Simulation summary

lithium hexafluorohafnate (Li2HfF6) (#162) by DFT-PBE -> a 5.045 Å, unit cell dimension c 4.683 Å, ρ 4.927 g/cm3, average nearest-neighbor distance 2.032 Å, shortest interatomic contact 2.025 Å [experiment: a = 4.975, c = 4.645 Å (diffraction structure determination)]
ordered Sn0.2Si0.8 (#160) by DFT-PBEsol -> a 3.996 Å, unit cell dimension c 49.09 Å
AuCuSn2 (Pnnm) by DFT-PBE -> a 5.322 Å, lattice parameter b 7.405 Å, unit cell dimension c 4.378 Å, ρ 9.586 g/cm3, average nearest-neighbor distance 2.717 Å, shortest interatomic contact 2.661 Å
ordered In0.5Ga0.5P0.5As0.5 (#8) by DFT-PBE -> a 13.69 Å, lattice parameter b 4.126 Å, unit cell dimension c 7.181 Å, conventional unit-cell parameter β 99.81 °
trisodium oxybromide (Na3OBr) (#221), S_Br, 14.3% S by DFT-PBE -> a 4.595 Å, doped-site bond distance d_avg, averaged over the 12 nearest neighbours 3.137 Å, ΔV_atom/V_atom -0.971 %
indium antimonide (InSb) by DFT-PBE -> a 6.628 Å, ρ 5.396 g/cm3, average nearest-neighbor distance 2.870 Å, shortest interatomic contact 2.870 Å [experiment: a = 6.479 Å (298 K), density 5770 kg/m³ (cubic -43m)]
W (Im-3m), Nb substituting for W, 1 in 32 by DFT-PBEsol -> a 3.158 Å, doped-site bond distance d_avg, averaged over the 8 nearest neighbours 2.748 Å, ΔV_atom/V_atom 0.327 %
FePd (#166), Mn_Fe, 6.25% Mn by DFT-PBE -> a 2.724 Å, unit cell dimension c 13.04 Å, doped-site bond distance d_avg, averaged over the 12 nearest neighbours 2.738 Å, ΔV_atom/V_atom 0.330 %
Mo2S3Se (P21/m), Cl substituting for Se, 1 in 4 by r2SCAN+D3(BJ) -> a 5.545 Å, lattice parameter b 3.197 Å, unit cell dimension c 12.49 Å, doped-site bond distance d_avg, averaged over the 3 nearest neighbours 2.530 Å, ΔV_atom/V_atom -0.578 %
TiNi4GeO8 (#216) by DFT-PBEsol (remark: not the ground state) -> a 8.233 Å
Ta2ZrCaO8 (#5), Nb_Ta (site 2 of 2), 1 in 4 by DFT-PBEsol -> a 6.839 Å, lattice parameter b 10.71 Å, unit cell dimension c 4.999 Å, doped-site bond distance d_avg, averaged over the 4 nearest neighbours 1.898 Å, ΔV_atom/V_atom -0.110 %
cubic BaZrO3 (Pm-3m), Sn substituting for Zr, 1 in 8 by DFT (LDA) -> a 4.153 Å, doped-site bond distance d_avg, averaged over the 6 nearest neighbours 2.069 Å, ΔV_atom/V_atom -0.547 %
BAlAsSb (R3m) by DFT-PBE -> a 3.877 Å, unit cell dimension c 19.45 Å, ρ 4.613 g/cm3, average nearest-neighbor distance 2.249 Å, shortest interatomic contact 2.105 Å
TaTl3S2Se2 (#42) by DFT-PBE -> a 10.85 Å, lattice parameter b 11.63 Å, unit cell dimension c 7.996 Å, ρ 6.691 g/cm3, average nearest-neighbor distance 2.649 Å, average distance d_avg from Ta to the 4 nearest atoms 2.354 Å
AlRhTh (#157) by DFT-r2SCAN -> a 7.163 Å, unit cell dimension c 4.157 Å
Al4As3P (P-43m), Pb substituting for Al, 1 in 16 by DFT-r2SCAN -> a 5.673 Å, doped-site bond distance d_avg, averaged over the 4 nearest neighbours 2.744 Å, ΔV_atom/V_atom 2.618 %
CuI (P3m1) by PBE+D3(BJ) -> a 4.091 Å, unit cell dimension c 21.34 Å, ρ 6.136 g/cm3, average nearest-neighbor distance 2.606 Å, mean layer spacing 7.113 Å [experiment: CuI (F-43m): density 5.63 g/cm³ (298 K)]
ordered Hf0.5Zr0.5N (#51) by DFT-r2SCAN -> a 5.452 Å, lattice parameter b 3.160 Å, unit cell dimension c 5.474 Å
Mg2SiGeO6 (Cm) by DFT-PBE -> a 11.03 Å, lattice parameter b 2.911 Å, unit cell dimension c 6.437 Å
ordered PtGe0.25Si0.75 (#11), Ag_Pt (next to 2 Ge, 4 Pt and 4 Si), 6.25% Ag by DFT-r2SCAN -> a 8.277 Å, lattice parameter b 3.634 Å, unit cell dimension c 8.292 Å, doped-site bond distance d_avg, averaged over the 10 nearest neighbours 2.746 Å, ΔV_atom/V_atom 0.749 %
alpha-cristobalite silica (#92), Ga_Si, 1 in 8 by DFT (LDA) -> a 5.037 Å, unit cell dimension c 6.900 Å, doped-site bond distance d_avg, averaged over the 4 nearest neighbours 1.803 Å, ΔV_atom/V_atom 3.510 %
In8N7As (Cm), Zn substituting for In (site 8 of 8), 6.25% Zn by DFT-PBE -> a 25.12 Å, lattice parameter b 3.573 Å, unit cell dimension c 6.385 Å, doped-site bond distance d_avg, averaged over the 4 nearest neighbours 2.279 Å, ΔV_atom/V_atom -0.461 %
cubic calcium fluoride by DFT-PBEsol -> a 5.426 Å [experiment: a = 5.463 Å]
AuPt3La2Si4 (#5) by DFT-PBEsol -> a 6.147 Å, lattice parameter b 9.896 Å, unit cell dimension c 6.115 Å